Computed values

We ran Stillinger-Weber (force field) on an isolated sheet of W₂MoS₆ (uniaxially strained by +2.4% along a shortest lattice vector) and found that its E_strain is 5.593 meV per atom and its uniaxial stress as force per unit width (positive for tension) is 2.604 N/m.
When a sheet of FeGa2S4 (+2.25% biaxial strain in its plane) is calculated with GGA-PBE, the near-Fermi-level density of states (DOS, window half-width ≈ 0.2 eV) is 0.469 states/eV per atom, the degree of spin polarisation around EF is -83.49 % and the maximum local spin moment is 3.424 μ_B.
When MoCo₂Si₆ (P-3m1, No. 164) (5 GPa) is calculated with SevenNet-l3i5 (machine-learned potential), the volume per atom is 13 Å^3/atom.
When cubic zinc(II) sulfide is calculated with HSE06, the theoretical energy band gap is 2.9 eV. In experiments on ZnS (F-43m), the band gap is 3.68 eV (zinc blende, direct, bulk).
When trirutile-type nickel tantalate (ferromagnetic order) is calculated with revTPSS, the maximum local spin moment is 1.582 μ_B. Measurements on NiTa2O6 (P42/mnm) find an ordered moment of 1.6 μB (for Ni, 1.5 K, neutron powder diffraction).
We ran PET-MAD-S 1.6 (machine-learned potential) on vacancy-ordered double perovskite cesium hexaiodostannate(IV) ((001) in-plane biaxial strain of +1.5%, no out-of-plane cell relaxation) (remark: without LO-TO splitting) and found that its ω_max(Γ) is 158 cm^-1.
We ran GGA-PBEsol on MgCdB₂C₂ (Pmm2, No. 25) and found that its crystal density is 4.488 g/cc, its mean nearest-neighbour (NN) spacing is 1.890 Å, its unit cell dimension a is 2.618 Å, its lattice parameter b is 5.172 Å, its c lattice constant is 4.984 Å and its mean distance between the cadmium site and the 12 closest atoms is 2.802 Å.
When dolomite-type SrB2SnO6 (R-3) is calculated with GGA-PBE (remark: without LO-TO splitting), the ω_max(Γ) is 1194 cm^-1.